Simulation summary

Q: What does PBE0 give for GeSnC2 [P-6m2]?
A: The calculated E_g is 2.17 eV.

Task: estimate the GW (G0W0 from PBE) result for InAl2N3 [P3m1] (on the lattice of GaAl2N3).
Answer: calculated E_g 2.67 eV

Q: What does HSEsol give for a two-dimensional crystal of MoZrSe2Te2?
A: The calculated E_g is 0.00 eV.

Task: estimate the GGA-PBE result for aluminium nitride [P63/mmc, No. 194] (uniaxial strain ∥ [11-20]: -0.75%).
Answer: calculated E_g 4.71 eV
When unstrained AlN (2H, P63mc) is measured, the band gap is 6.2 eV (300 K).

Task: estimate the WC result for Co3PtPd2O6 [C2/m, No. 12] (at 10 GPa).
Answer: calculated E_g 0.00 eV

Task: estimate the mBJ result for gallium mononitride (+4.5% [1-100]/[0001] shear strain).
Answer: calculated E_g 3.01 eV
Measurements on unstrained GaN (wurtzite, P63mc) find a band gap of 3.5 eV.

Task: estimate the r²SCAN result for Mg2BaP2 [P-3m1, No. 164] (+0.75% (0001) biaxial strain).
Answer: calculated E_g 1.50 eV

Q: What does GGA-PBE give for InSr2SbN4 [C2/m, No. 12] (-1.5% (001) biaxial strain)?
A: The calculated E_g is 0.46 eV.

Task: estimate the LDA result for AlBP2 [R3m, No. 160].
Answer: calculated E_g 0.33 eV

Task: estimate the revTPSS result for NbTa2CN2 [Imm2, No. 44].
Answer: calculated E_g 0.00 eV

Q: What does HSE06@PBE give for SnHfS2Se2 [P3m1, No. 156] (-1.5% (0001) biaxial strain)?
A: The calculated E_g is 1.14 eV.

Q: What does r²SCAN give for TaMoSn2S8 [Pmm2]?
A: The calculated E_g is 0.00 eV.

Q: What does GGA-PBEsol give for Al2TaTi5C4 [P3m1, No. 156] (+2.4% (0001) biaxial strain)?
A: The calculated E_g is 0.00 eV.

Q: What does HSEsol give for TaCu2TlS4 [Ama2, No. 40]?
A: The calculated E_g is 2.57 eV.

Q: What does HSE06@PBE give for ordered Ga0.5Al0.5N [P4/mmm, No. 123] (-3% axial strain along [001] at fixed cross-section)?
A: The calculated E_g is 2.43 eV.

Q: What does HSE06@PBE give for NaPt2S3 [R-3m]?
A: The calculated E_g is 1.88 eV.